When the (1 0 0) surface plane of ferroelectric NaNO2 (7.1 Å film) is calculated with DFT (PBEsol), the ionization energy is 5.5 eV. When a sheet of In4Te2SeS is calculated with PBE0@PBE (remark: doubtful), the ionization energy is 6.4 eV. We ran HSE06@PBE on the (101) surface of ZrO2 (P42/nmc) (8.8 Å film) and found that its ionization energy is 8.0 eV. We ran DFT (PBEsol) on the (10-10) surface of wurtzite GaAs (P63mc) (13.7 Å film) and found that its ionization energy is 4.8 eV. In the lab, GaAs (F-43m) shows an ionisation energy of 5.47 eV (vacuum-cleaved surface). We ran DFT (PBEsol) on the (10-10) surface plane of wurtzite CdO (9.4 Å film) and found that its ionization energy is 5.7 eV. When the (0 1 0) surface plane of indium gallium aluminum nitride (InGaAl2N4) (Cm) (4.8 Å film) is calculated with r2SCAN meta-GGA, the ionization energy is 5.4 eV. When a sheet of indium sulfide (InS) (P63/mmc) (4 layers) is calculated with vdW-DF-C09, the ionization energy is 5.9 eV. We ran DFT (PBE) on the (0 1 0) surface plane of magnesium zinc oxide (Mg2ZnO3) (C2/m) (13.6 Å film) and found that its ionization energy is 5.2 eV. When the (0 1 0) surface plane of cadmium zinc selenide (Cd3ZnSe4) (Cm) (6.3 Å film) is calculated with rSCAN, the ionization energy is 6.1 eV. We ran HSE06 hybrid DFT on a sheet of SnPtSe4 (C2/m) (1 layer) and found that its ionization energy is 6.1 eV. We ran HSE06@PBE on the (11-20) surface of AlInO3 (R3c) (10.3 Å film) and found that its ionization energy is 7.9 eV. We ran DFT-LDA on a sheet of 3R-WS2 (R3m) (4 layers) (remark: doubtful) and found that its ionization energy is 5.1 eV. When WS2 (R3m) is measured, the ionisation energy is 5.74 eV (film, 1 layer). When the (11-20) surface plane of InBP2 (P3m1) (7.2 Å film) is calculated with DFT (PBE), the ionization energy is 4.8 eV. When the (11-20) surface of BaHgO2 (R-3m) (4.2 Å film) is calculated with DFT (PBE), the ionization energy is 4.7 eV. When the (0 0 1) surface plane of β-Ga2O3 (11.4 Å film) is calculated with DFT (PBE), the ionization energy is 6.8 eV. We ran DFT-LDA on the (0 0 1) surface plane of theta-Al2O3 (C2/m) (5.5 Å film) and found that its ionization energy is 7.0 eV. We ran DFT (PBEsol) on a sheet of GeBiSbTe4 (remark: doubtful) and found that its ionization energy is 5.2 eV. We ran DFT-LDA on a sheet of WSeTe (P-3m1) (1 layer) (remark: doubtful) and found that its ionization energy is 5.4 eV. We ran DFT (PBEsol) on the (0 1 0) surface plane of lead telluride (PbTe) (P63/mmc) (7.7 Å film) and found that its ionization energy is 4.7 eV. When PbTe (Fm-3m) is measured, the ionisation energy is 5 eV (sum of gap and electron affinity). We ran DFT (PBEsol) on the (1 0 0) surface plane of monoclinic AlGaO3 (5.9 Å film) and found that its ionization energy is 7.2 eV. We ran TPSS on a sheet of 1T-SnSe2 (P-3m1) (4 layers) and found that its ionization energy is 5.9 eV. When the (1 1 1) surface plane of Si-I (15.7 Å film, hydrogen-capped) is calculated with DFT (PBEsol), the ionization energy is 4.7 eV. We ran HSE06@PBE on the (0 0 1) surface plane of zirconium hafnium oxide (ZrHfO4) (P2/c) (5.3 Å film) and found that its ionization energy is 7.1 eV. When a sheet of hexagonal GaTe (P63/mmc) (1 layer) is calculated with rev-vdW-DF2, the ionization energy is 5.5 eV. Measurements on GaTe (C2/m) find an ionisation energy of 4.95 eV.